DFT results

TiNbNi4 (space group F-43m); PBEsol; formation enthalpy -0.3 eV atom⁻¹
Pb6S3SeTe2 (space group C2/m, no. 12), biaxially strained by -1% in the (100) plane; LDA; strain energy 1.947 meV atom⁻¹; ⟨σ_∥⟩ (tension positive) -1.167 GPa
Hg2STe (space group P3m1, no. 156), biaxially strained by +2% in the (0001) plane; Stillinger-Weber (force field); average volume per atom 30 Å3/atom
Ga7AlP3As5 (space group Cm, no. 8), under uniaxial strain of +3% in the [001] direction; GFN1-xTB (tight binding); average volume per atom 23 Å3/atom
InGa4AlN6 (space group Cm, no. 8), under uniaxial strain of -1% in the [100] direction; LDA; cell parameter a 11.69 Å; unit cell dimension b 3.202 Å; c-axis lattice parameter 7.654 Å; mass per unit volume 6.064 g/cm3; mean nearest-neighbour distance 1.924 Å; shortest center-to-vertex distance in the In coordination polyhedron 2.079 Å
Sc2InGaO6 (space group P-6m2, no. 187); SevenNet-l3i5 (machine-learned potential); formation enthalpy -2.5 eV atom⁻¹
WMoS4, isolated sheet, both in-plane lattice constants changed by +4%; PBE; strain energy 45.02 meV atom⁻¹; avg. in-plane σ_2D (tension > 0) 5.810 N/m
InVCSn (space group P3m1), at 1 GPa; PBE; ΔV/V -1.724 %
TlGaSSe, sheet; revPBE (remark: doubtful); ionisation energy 5.3 eV
PdAg2Cu3Sn2 (space group Pm, no. 6), +3% shear, axes [010] and [001]; PET-OMAD-S (machine-learned potential); strain energy 1.907 meV atom⁻¹; shear stress 1.289 GPa
ZrPtSi2 (space group Pmn2_1, no. 31), biaxially strained by -3% in the (001) plane; LDA; average volume per atom 15 Å3/atom
HfZr2VN4 (space group Pmm2); SevenNet-l3i5 (machine-learned potential); G_VRH 106.7 GPa; Young's modulus E in the Hill approximation 280.5 GPa; Poisson's ratio (Voigt–Reuss–Hill average) 0.314; longitudinal sound velocity v_l (polycrystalline) 6.788 km s⁻¹; speed of sound (shear waves, polycrystal) 3.532 km s⁻¹; θ_D from the mean sound velocity 523.5 K
Na2Al2SiGe (space group P4mm, no. 99); PBE; formation enthalpy -0.1 eV atom⁻¹
Ge2CO6 (space group C2, no. 5); MACE-MPA-0 (machine-learned potential); lowest zone-center optical phonon frequency (negative if imaginary) 117.3 cm⁻¹
PtNi (space group P4/nmm, no. 129); PBE; formation enthalpy 0.0 eV atom⁻¹; vs measured: PtNi (P4/mmm): formation enthalpy -19 kJ/mol (298 K, calorimetry)
Sb2S3 (space group C2/m), -3% biaxial strain in the (001) plane; MACE-MPA-0+D3(BJ) (machine-learned potential); average volume per atom 24 Å3/atom; vs measured: unstrained Sb2S3 (Pnma): volume 24.25 Å³/atom (173 K, diffraction)
NbO2, sheet; PBEsol; WF 7.1 eV
Au2ZnSnTe4 (space group I-42m, no. 121), +2.25% shear, axes [110] and [001]; PBEsol+D3; electronic density of states at the Fermi level N(E_F) 0.214 states/eV per atom
SnGeSi2O8 (space group P1, no. 1); PET-OMat-S (machine-learned potential); average volume per atom 18 Å3/atom
Hf2TaNbN4 (space group P2/m, no. 10), P = 8 GPa; PET-OMAD-S (machine-learned potential); average volume per atom 11 Å3/atom
Sr2ZrPbO6 (space group Fm-3m, no. 225); PBE; hole effective mass (harmonic mean over directions) 1.321 m_0
BO2N, isolated sheet, uniaxial strain ε_yy = -0.5%, y in-plane and ⊥ shortest lattice vector; PBEsol (remark: doubtful); electron affinity χ 7.3 eV
LaRhGa3 (space group I4mm, no. 107); rev-vdW-DF2; formation enthalpy -0.7 eV atom⁻¹
Mn2CoCuGe2 (space group P-6m2, no. 187); PBEsol; mass per unit volume 8.578 g/cm3; mean nearest-neighbour distance 2.403 Å; cell parameter a 4.045 Å; c-axis lattice parameter 5.160 Å; average Cu-site bond length (11 nearest neighbors) 2.567 Å
WMoTe4 (space group Pm, no. 6), biaxially strained by +2% in the (001) plane; PBE+D3(BJ); longest center-to-vertex distance in the Te coordination polyhedron 2.849 Å; strain component in the direction normal to (001) -1.883 %
PbAl2ZrO6 (space group R32, no. 155); PBEsol; formation enthalpy -2.7 eV atom⁻¹
Co3Au3Sn2 (space group Amm2, no. 38), -3% axial strain along [100] at fixed cross-section; PBEsol; mean nearest-neighbour distance 2.558 Å; shortest center-to-vertex distance in the Sn coordination polyhedron 2.592 Å; longest center-to-vertex distance in the Sn coordination polyhedron 2.865 Å
CaCu3Ti4O12 (space group Im-3, no. 204), biaxially strained by -0.75% in the (111) plane; PET-OMat-S (machine-learned potential); average volume per atom 10 Å3/atom; vs measured: unstrained CaCu3Ti4O12 (Im-3): volume 10.15 Å³/atom (diffraction)
Y2TaNbO8 (space group C2, no. 5); r²SCAN; computed energy gap 4.1 eV
WCrSiN (space group Pmm2), on the lattice of WMoSiN; revPBE; net magnetic moment μ 0.3 μB per atom
ScLuAl2O6 (space group R3, no. 146); MACE-MPA-0 (machine-learned potential); formation enthalpy -3.4 eV atom⁻¹
Pb4SSe3 (space group P4/mmm, no. 123), under uniaxial strain of -1.5% in the [001] direction; r²SCAN; computed direct band gap 0.577 eV